DFT results

Within DFT-r2SCAN, HgCsBr [#194] is found to have a volume per atom of 40.7 Å³/atom.
Within DFT-r2SCAN, Pb$_{2}$IF$_{3}$ [#63] is found to have a volume per atom of 24.6 Å³/atom.
Within r2SCAN+rVV10, Au$_{4}$Tl$_{3}$Te$_{3}$ [#2] is found to have a volume per atom of 28.5 Å³/atom.
Within DFT-r2SCAN, Sn$_{3}$Ni$_{2}$Mg$_{12}$ [#139] is found to have a volume per atom of 20.8 Å³/atom.
KV2Br6 [R3] was studied in r2SCAN+U, where its volume per atom equals 29.3 Å³/atom.
Within r2SCAN+rVV10, Pb$_{2}$Sr$_{5}$S$_{2}$I$_{10}$ [#156] is found to have a volume per atom of 40.1 Å³/atom.
Within DFT-r2SCAN, Fe$_{4}$ZrSc [#216] is found to have a volume per atom of 14.7 Å³/atom.
Pt$_{2}$KS$_{3}$ [#166] was studied in HSEsol, where its volume per atom equals 22.7 Å³/atom. In the lab, Pt2KS3 (R-3m) shows a volume of 22.63 Å³/atom (diffraction).
Within DFT-r2SCAN, GaZnRh$_{4}$Li$_{2}$ [#166] is found to have a volume per atom of 12.8 Å³/atom.
Within DFT-r2SCAN, inverse perovskite Dy3InN is found to have a volume per atom of 22.0 Å³/atom. In the lab, it shows a volume of 21.92 Å³/atom (diffraction).
Within DFT-PBE, calcium iodate [#4] is found to have a volume per atom of 18.8 Å³/atom. Experimentally, Ca(IO3)2 (P21/c) has a volume of 15.66 Å³/atom (diffraction).
CuRbSe [#129] was studied in DFT-r2SCAN, where its volume per atom equals 24.8 Å³/atom.
Within r2SCAN+U, AuFeRb$_{2}$F$_{6}$ [#12] is found to have a volume per atom of 17.4 Å³/atom.
AlGaCoO$_{4}$ [#74] was studied in r2SCAN+U, where its volume per atom equals 10.0 Å³/atom.
Within r2SCAN+D4, POF$_{2}$ [#4] is found to have a volume per atom of 14.7 Å³/atom.
iodine(VII) fluoride [#41] was studied in r2SCAN+rVV10, where its volume per atom equals 13.8 Å³/atom.